{"compound": "C28H14O6", "space_group": "P21/c", "system": "at 4 GPa", "method": "MVS", "directional harmonic mean hole mass ⟨1/mh*⟩⁻¹ [m_e]": 1.865}
{"compound": "PbZrF6", "space_group": "Cmme", "method": "optB88-vdW", "directional harmonic mean hole mass ⟨1/mh*⟩⁻¹ [m_e]": 0.910}
{"compound": "Si2CN4", "space_group": "Aea2", "system": "(010)-plane biaxial strain: -4.5%, cell clamped out of plane", "method": "DFT-r2SCAN", "directional harmonic mean hole mass ⟨1/mh*⟩⁻¹ [m_e]": 1.722, "E_strained − E_unstrained [meV per atom]": 33.10, "average of the two in-plane principal stresses (tension taken as positive) [GPa]": -9.218}
{"compound": "NbSn2AlO6", "space_group": "Amm2", "method": "mBJ", "directional harmonic mean hole mass ⟨1/mh*⟩⁻¹ [m_e]": 0.620}
{"compound": "tribromofluoromethane (CBr3F)", "space_group": "Pnma", "system": "at 6 GPa", "method": "r2SCAN+D3(BJ)", "remark": "doubtful", "directional harmonic mean hole mass ⟨1/mh*⟩⁻¹ [m_e]": 1.555}
{"compound": "CsRbPb2Br6", "space_group": "P4/mmm", "method": "TASK", "directional harmonic mean hole mass ⟨1/mh*⟩⁻¹ [m_e]": 0.219}
{"compound": "CdSnZn2Te4", "space_group": "Aem2", "method": "DFT-PBEsol", "remark": "doubtful: the gap is so narrow that the bands may be inverted", "directional harmonic mean hole mass ⟨1/mh*⟩⁻¹ [m_e]": 0.450}
{"compound": "SnIrZrLi", "space_group": "F-43m", "method": "mTASK", "directional harmonic mean hole mass ⟨1/mh*⟩⁻¹ [m_e]": 0.594}
{"compound": "orthorhombic lanthanum tantalate", "system": "shear strain of +2.25% between the [001] and [100] directions", "method": "DFT-r2SCAN", "remark": "doubtful", "directional harmonic mean hole mass ⟨1/mh*⟩⁻¹ [m_e]": 2.581}
{"compound": "C10H10Cl6IN2P", "space_group": "C2/m", "method": "r2SCAN+D3(BJ)", "remark": "doubtful", "directional harmonic mean hole mass ⟨1/mh*⟩⁻¹ [m_e]": 1.950}
{"compound": "silicon (Si)", "space_group": "C2/m", "system": "(010)-plane biaxial strain: +3.6%, cell clamped out of plane", "experimental value": "unstrained Si (Fd-3m): hole mass = 0.49 m_e (300 K)", "method": "rSCAN", "directional harmonic mean hole mass ⟨1/mh*⟩⁻¹ [m_e]": 0.242}
{"compound": "Zn4PbS3Se2", "space_group": "Imm2", "method": "DFT-PBEsol", "remark": "doubtful", "directional harmonic mean hole mass ⟨1/mh*⟩⁻¹ [m_e]": 0.334}
{"compound": "IGZO (InGaZnO4)", "space_group": "R3m", "system": "under biaxial strain of +3% in the (11-20) plane", "method": "GAM", "directional harmonic mean hole mass ⟨1/mh*⟩⁻¹ [m_e]": 1.089, "E_strained − E_unstrained [meV per atom]": 15.02, "average of the two in-plane principal stresses (tension taken as positive) [GPa]": 6.896}
{"compound": "AuNa2K3O2Te", "space_group": "P-4m2", "system": "under biaxial strain of -1% in the (001) plane", "method": "r2SCAN+D4", "directional harmonic mean hole mass ⟨1/mh*⟩⁻¹ [m_e]": 1.470, "E_strained − E_unstrained [meV per atom]": 0.981, "average of the two in-plane principal stresses (tension taken as positive) [GPa]": -0.606}
{"compound": "MgHg2Zn3Se6", "space_group": "Pmm2", "method": "GLLB-SC", "directional harmonic mean hole mass ⟨1/mh*⟩⁻¹ [m_e]": 0.237}
{"compound": "K2NiF4-type Ca2GeO4", "space_group": "I4/mmm", "method": "TASK", "directional harmonic mean hole mass ⟨1/mh*⟩⁻¹ [m_e]": 1.362}
{"compound": "PbSrSCl2", "space_group": "P2/m", "system": "same cell size and shape as SrCaSCl2", "method": "rev-vdW-DF2", "directional harmonic mean hole mass ⟨1/mh*⟩⁻¹ [m_e]": 1.747}
{"compound": "C11H24Cl6Ga2Te2", "space_group": "P-1", "system": "at 1 GPa", "method": "optB86b-vdW", "directional harmonic mean hole mass ⟨1/mh*⟩⁻¹ [m_e]": 5.997}
{"compound": "BaGe3O4", "space_group": "P-62c", "method": "r2SCAN+rVV10", "directional harmonic mean hole mass ⟨1/mh*⟩⁻¹ [m_e]": 0.809}
{"compound": "InSeI", "space_group": "P3m1", "system": "on the lattice of InSeBr", "method": "optB88-vdW", "directional harmonic mean hole mass ⟨1/mh*⟩⁻¹ [m_e]": 0.540}
{"compound": "Nb2Ca3O8", "space_group": "R-3m", "method": "TASK", "directional harmonic mean hole mass ⟨1/mh*⟩⁻¹ [m_e]": 1.981}
{"compound": "arsenic (As)", "space_group": "R-3m", "experimental value": "As (orthorhombic black-phosphorus type, Cmce): hole mass = 0.4 m_e (along c, 90 K, NanoARPES)", "method": "MN12-SX", "directional harmonic mean hole mass ⟨1/mh*⟩⁻¹ [m_e]": 1.091}
{"compound": "Tl2GeSe3", "space_group": "P-1", "system": "under biaxial strain of -1.5% in the (001) plane", "method": "DFT-PBEsol", "remark": "doubtful", "directional harmonic mean hole mass ⟨1/mh*⟩⁻¹ [m_e]": 0.770}
{"compound": "C18H8N4O2", "space_group": "C2/m", "system": "at 0.5 GPa", "method": "rVV10", "directional harmonic mean hole mass ⟨1/mh*⟩⁻¹ [m_e]": 1.799}